{"formula": "hexagonal ordered Hg₀.₅Zn₀.₅Se", "sg": "P6₃mc", "xc": "PBE+D3", "calculated band gap Eg [eV]": 0.00}
{"formula": "orthorhombic K₂PtSeS", "sg": "Pmmn", "case": "SL with (m, n) = (2, 2)", "xc": "DFT (PBE)", "calculated band gap Eg [eV]": 0.86}
{"formula": "trigonal In₄AlGaAs₄Sb₂", "sg": "P3m1", "case": "SL with (m, n) = (2, 2)", "xc": "DFT (PBE)", "calculated band gap Eg [eV]": 0.00}
{"formula": "orthorhombic Fe₄MnPtPd₂", "sg": "Pmmm", "case": "SL with (m, n) = (1, 1)", "xc": "DFT (PBE)", "calculated band gap Eg [eV]": 0.00}
{"formula": "triclinic ZrBr₂Cl₂", "sg": "P-1", "case": "SL with (m, n) = (1, 1)", "xc": "HSE06@PBE", "calculated band gap Eg [eV]": 4.30}
{"formula": "wurtzite gallium antimonide", "xc": "hybrid DFT (HSE06)", "calculated band gap Eg [eV]": 0.57, "experiment": "GaSb (P63mc): band gap 0.84 eV (nanostructure, monochromated valence EELS onset)"}
{"formula": "InGaSeTe", "case": "atomically thin sheet, bilayer, 180° twist, Se above a hollow site", "xc": "HSE06@PBE", "calculated band gap Eg [eV]": 1.57}
{"formula": "gallium(II) selenide", "case": "atomically thin sheet", "xc": "DFT-LDA", "calculated band gap Eg [eV]": 1.90}
{"formula": "Ga4P2SbAs", "sg": "Pm", "case": "2 + 2 superlattice", "xc": "DFT (PBEsol)", "calculated band gap Eg [eV]": 0.23}
{"formula": "MoTe2", "case": "sheet", "xc": "MS2", "calculated band gap Eg [eV]": 1.14}
{"formula": "orthorhombic FeCoPt₃PdNi₂", "sg": "Pmm2", "case": "SL with (m, n) = (2, 2)", "xc": "DFT (PBE)", "calculated band gap Eg [eV]": 0.00}
{"formula": "PbTl₂GeTe₂", "case": "atomically thin sheet, bilayer, 180° twist, Te on top of Tl", "xc": "LDA (VWN)", "calculated band gap Eg [eV]": 0.00}
{"formula": "ordered In₀.₅Ga₀.₅S", "case": "atomically thin sheet", "xc": "HSE06@PBE", "calculated band gap Eg [eV]": 2.80}
{"formula": "MAX-phase Ti₂AlN", "xc": "DFT (PBEsol)", "calculated band gap Eg [eV]": 0.00, "experiment": "band gap 0 eV (MAX phase, a metal, no gap)"}
{"formula": "hexagonal yttrium scandate", "sg": "P6₃/mmc", "xc": "DFT (r2SCAN)", "calculated band gap Eg [eV]": 3.67, "experiment": "YScO3 (amorphous): band gap 6.0 eV (film)"}
{"formula": "monoclinic Ga₃AlP₂Sb₂", "sg": "Cm", "xc": "hybrid DFT (HSE06)", "calculated band gap Eg [eV]": 0.87}
{"formula": "orthorhombic RbAuTe", "sg": "Pmma", "xc": "hybrid DFT (HSE06)", "calculated band gap Eg [eV]": 1.52}
{"formula": "monoclinic NbWS₂Se₂", "sg": "Pm", "xc": "r²SCAN+D3(BJ)", "calculated band gap Eg [eV]": 0.00}
{"formula": "tetragonal Mg₂ZnCdTe₄", "sg": "P-4m2", "case": "SL with (m, n) = (3, 3)", "xc": "mBJ", "calculated band gap Eg [eV]": 2.55}
{"formula": "Cr₂S₂Se", "case": "atomically thin sheet, two monolayers in the same orientation, sulfur above chromium", "xc": "PBE+D3(BJ)", "calculated band gap Eg [eV]": 0.00}
{"formula": "monoclinic magnesium metastannate", "sg": "Cm", "xc": "DFT (PBE)", "calculated band gap Eg [eV]": 1.82, "experiment": "MgSnO3 (phase not stated): optical gap 3.38 eV (film, direct allowed, spray-deposited from 1:1 Mg:Sn solution, annealed at 500 C, Tauc plot)"}
{"formula": "molybdenum(IV) sulfide", "case": "atomically thin sheet, bilayer, 180° twist, S above a hollow site", "xc": "LDA (VWN)", "calculated band gap Eg [eV]": 1.20}
{"formula": "tetragonal Ba₄BiSb", "sg": "P4/mmm", "case": "SL with (m, n) = (2, 2)", "xc": "WC", "calculated band gap Eg [eV]": 0.00}
{"formula": "tungsten disulphide", "case": "atomically thin sheet, two monolayers in the same orientation, sulfur above tungsten", "xc": "HSE06@PBE", "calculated band gap Eg [eV]": 1.89}